## MoSSe (P$\bar{6}$m2, no. 187), +3% biaxial strain in the (0001) plane
PBE+D3(BJ) results
unit-cell edge length a: 3.307 angstrom
c-axis length: 12.27 angstrom
mass density: 5.917 g/cm^3
average nearest-neighbor distance: 2.486 angstrom
shortest center-to-vertex distance in the Se coordination polyhedron: 2.533 angstrom
d$_{max}$ from Se to its first coordination shell: 2.533 angstrom

## AuCu$_{2}$I$_{3}$ (P3m1, no. 156), +2.4% uniaxial strain along [11-20]
PET-OMat-S (machine-learned potential) results
V/N: 30 Å3/atom

## In$_{4}$C$_{2}$Ge (R3m, no. 160)
DFT (LDA) results
N(E) within ~0.2 eV of E$_{F}$: 0.307 states/eV per atom

## CrFeCuIn (P4mm, no. 99), at 4 GPa
DFT-PBE results
remark: not the ground state
N(E) within ~0.2 eV of E$_{F}$: 0.859 states/eV per atom
average electron speed at the Fermi level: 2.064 10⁵ m/s
spin polarization ratio near the Fermi energy: -33.79 %
largest atomic spin magnetic moment: 2.887 μ_B

## ordered Hf$_{0.5}$Zr$_{0.25}$Ti$_{0.25}$S$_{2}$ (I$\bar{4}$, no. 82)
DFT (r2SCAN) results
remark: doubtful
average electron effective mass: 3.29 m₀

## SnZrNb$_{2}$S$_{8}$ (P3m1, no. 156)
PBE+D3(BJ) results
lowest zone-center optical phonon frequency (negative if imaginary): 23.84 1/cm

## ordered In$_{0.75}$Ga$_{0.25}$Te$_{0.25}$Se$_{0.75}$ (Cm, no. 8), -1% uniaxial strain along [001]
optB86b-vdW results
remark: doubtful: the gap is so narrow that the bands may be inverted
average electron effective mass: 0.07 m₀

## K$_{3}$Mo$_{2}$O$_{7}$Br (P6$_{3}$/mmc, no. 194)
RPBE results
hole effective mass m$_{h}$* harmonically averaged over directions: 7.702 m₀

## BiSb$_{3}$Se$_{3}$Te$_{3}$, ultrathin sheet
DFT (r2SCAN) results
remark: doubtful
CBM depth below vacuum: 4.6 eV

## MnB$_{4}$ (Pnnm, no. 58), spins ferromagnetic
DFT (LDA) results
N(E) within ~0.4 eV of E$_{F}$: 0.280 states/eV per atom
spin polarization ratio near the Fermi energy: 3.18 %
largest atomic spin magnetic moment: 0.401 μ_B

## K$_{5}$LiF$_{6}$ (P$\bar{3}$m1, no. 164)
SevenNet-0 (machine-learned potential) results
lowest zone-center optical phonon frequency (negative if imaginary): -207.6 1/cm

## CsAgO (Cmcm, no. 63)
PBE+U+D3 results
V/N: 31 Å3/atom
experiment: CsAgO (I4/m): volume = 27.01 Å³/atom (diffraction)

## Cs$_{2}$SeBr$_{6}$ (Fm$\bar{3}$m, no. 225), +1.2% uniaxial strain along [111]
DFT-PBEsol results
strain energy: 0.247 meV per atom
uniaxial stress σ (positive in tension): 0.226 GPa

## Ag$_{2}$Cu$_{3}$ (R$\bar{3}$m, no. 166)
DFT (r2SCAN) results
V/N: 14 Å3/atom

## Li$_{3}$Zn (Fm$\bar{3}$m, no. 225)
DFT-PBEsol results
compression modulus: 25 GPa

## MnFeTi$_{4}$O$_{8}$ (F$\bar{4}$3m, no. 216)
DFT-PBEsol results
unit-cell edge length a: 8.425 angstrom
mass density: 4.778 g/cm^3
average nearest-neighbor distance: 1.977 angstrom

## wurtzite GaAs (P63mc)
RPBE results
V/N: 25 Å3/atom
experiment: GaAs (F-43m): volume = 22.59 Å³/atom (diffraction)

## CsCaF$_{3}$ (Pm$\bar{3}$m, no. 221), on the lattice of CsPbF3
DFT-PBEsol results
calculated lowest direct band-gap energy E$_{dir}$: 6.034 eV

## ScAlO$_{3}$ perovskite (Pnma, no. 62), +3% uniaxial strain along [001], other dimensions held
DFT-PBEsol results
calculated band-gap energy: 4.5 eV

## TiNb3O8 (Immm), -3% biaxial strain in the (001) plane
DFT (r2SCAN) results
V/N: 11 Å3/atom

## LiSbO2 (P4mm), +0.8% uniaxial strain along [110]
rev-vdW-DF2 results
lowest zone-center optical phonon frequency (negative if imaginary): 242.4 1/cm

## IrMoO$_{5}$ (Amm2, no. 38), +2.4% biaxial strain in the (001) plane
DFT (LDA) results
V/N: 13 Å3/atom

## PbHgTe$_{2}$ (R$\bar{3}$m, no. 166)
vdW-DF-cx results
lowest zone-center optical phonon frequency (negative if imaginary): 49.26 1/cm

## C54-TiSi$_{2}$, -1% biaxial strain in the (001) plane
PET-OMat-S (machine-learned potential) results
strain energy: 2.747 meV per atom
average in-plane stress (σ$_{xx}$ + σ$_{yy}$)/2 (tensile > 0): -3.113 GPa